Simulation summary

GFN1-xTB (tight binding) gives zinc-blende InP (F-43m) (ε_[110] = -1.5%, uniaxial) a V/N of 26.5 Å³/atom. As measured, unstrained InP (F-43m) has a volume of 25.41 Å³/atom (diffraction).
r2SCAN+rVV10 predicts that Ga2TeS (P-6m2) (+1.5% biaxial strain parallel to (0001)) has a V/N of 26.4 Å³/atom.
PBEsol gives intermetallic CuScZr2 (Pmm2) (under an applied pressure of 6 GPa) a V/N of 18.1 Å³/atom.
PET-OMat-S (machine-learned potential) predicts that MnAl3 (Pm-3m) has a Hill shear modulus of 60.52 GPa, a Young's modulus (Voigt–Reuss–Hill average) of 152.4 GPa, an elastic stiffness c11 of 174.2 GPa, an elastic stiffness c12 of 71.32 GPa, an elastic stiffness c44 of 67.45 GPa and a ν (Hill average) of 0.259.
B3LYP gives GeHfO3 (Pm-3m) a calculated E_g^dir of 3.333 eV.
PBEsol predicts that the yttrium aluminum arsenide Y5AlAs6 (P-6m2) has a mass per unit volume of 4.503 g/cc, an average nearest-neighbor distance of 2.758 Å, a unit-cell parameter a of 4.819 Å, a c lattice constant of 16.89 Å and an As-site bond length averaged over the 5 nearest neighbours of 2.795 Å.
GW (G0W0 from PBEsol) gives Mg2SnGeO6 (R3) a calculated band gap E_g of 4.88 eV.
r2SCAN gives HfSiC2 (R3m) (remark: doubtful: the cell is unstable against strain in DFT) a Hill shear modulus of 37.67 GPa, a Young's modulus (Voigt–Reuss–Hill average) of 105.3 GPa, an elastic stiffness c11 of 302.2 GPa, an elastic stiffness c12 of 91.88 GPa, an elastic stiffness c13 of 97.24 GPa and an elastic stiffness c33 of 384.9 GPa.
HSE06@PBE gives nitratine (NaNO3) (ε_biax = +2.4% in the (0001) plane, all other strains zero) a calculated E_g^dir of 5.418 eV.
HSE06+D3(BJ) predicts that Ga2AlSbAs2 (Pm) has a calculated band gap E_g of 1.02 eV.
PBE+D3(BJ) gives the tungsten molybdenum sulfide WMo3S8 (Imm2) (+0.8% biaxial strain parallel to (010)) a unit-cell parameter a of 3.175 Å, a b lattice parameter of 24.10 Å, a c lattice constant of 5.500 Å, a mass per unit volume of 5.746 g/cc, an average nearest-neighbor distance of 2.405 Å and a shortest S–X distance (X in the first shell) of 2.404 Å.
SCAN predicts that the zirconium aluminum carbide Zr5Al2C3 (R-3m) (ε_[0001] = -2.4%, uniaxial) has a density of states within about 0.2 eV of the Fermi energy of 0.254 states/eV per atom, an E(ε) − E(0) of 7.105 meV per atom and a uniaxial stress σ (positive in tension) of -5.743 GPa.